compound	space group	system	functional	remark	result	measured
NbZnCu4	F-43m	-	DFT (r2SCAN)	-	theoretical band gap 0.0 eV	-
rhombohedral NiWF6	R-3	-	SevenNet-l3i5 (machine-learned potential)	-	lowest optical phonon at the zone centre (negative if imaginary) 106.8 cm⁻¹	-
vanadium dioxide(R)	-	-1% uniaxial strain along [110]	PET-OMat-S (machine-learned potential)	doubtful: it relaxed to a cell whose proportions differ from the given one's by over 8%	volume 10 Å³ per atom	unstrained VO2 (P42/mnm): volume 9.77 Å³/atom (diffraction)
rhombohedral lithium indium oxide (LiInO2)	R3m	-	RPA@r2SCAN	-	formation energy -1.9 eV per atom	-
AgZn3InS5	P1	at 1 GPa	TM	-	theoretical smallest direct gap 1.449 eV	-
Ti2NbSn	Cmcm	-	hybrid DFT (HSE06)	-	density of states within about 0.2 eV of the Fermi level 0.661 states/eV per atom	-
orthorhombic Cr2Ir	Cmcm	+2.25% shear strain between [100] and [010]	DFT (PBEsol)	-	lowest optical phonon at the zone centre (negative if imaginary) 103.5 cm⁻¹	-
1T-HfS2	P-3m1	+1% biaxial strain in the (0001) plane	B3PW91	-	theoretical smallest direct gap 3.159 eV	-
rhombohedral Cu5Ge	R32	+0.8% biaxial strain in the (0001) plane	DFT (PBEsol)	-	lowest optical phonon at the zone centre (negative if imaginary) 110.2 cm⁻¹	-
tetragonal Ti8In	I4/mmm	-	DFT-LDA	-	density of states within about 0.2 eV of the Fermi level 1.305 states/eV per atom	-
VSnS3Se	P3m1	-	DFT-LDA	-	volume 20 Å³ per atom	-
tetragonal ordered Ga0.2Al0.8P	I-4	-	DFT (PBEsol)	-	elastic constant C13 65.26 GPa; elastic constant C33 129.2 GPa; elastic constant C44 60.69 GPa; Poisson's ratio (Hill average) 0.271; Vickers hardness (empirical estimate) 7.084 GPa; longitudinal speed of sound in a polycrystal 7.422 km/s	-
orthorhombic ordered NbAs0.25P0.75	Pmm2	-	hybrid DFT (HSE06)	-	elastic Debye temperature 529.3 K	-
orthorhombic ordered Cs0.2K0.8Cl	Immm	-	hybrid DFT (HSE06)	-	theoretical smallest direct gap 6.275 eV	-
tetragonal Ta3VMo2	P4/mmm	-	MACE-MPA-0 (machine-learned potential)	-	bulk modulus 236 GPa	-
monoclinic Cd2Sn3O8	C2/m	at 3 GPa	DFT (PBEsol)	-	lowest optical phonon at the zone centre (negative if imaginary) 97.02 cm⁻¹	-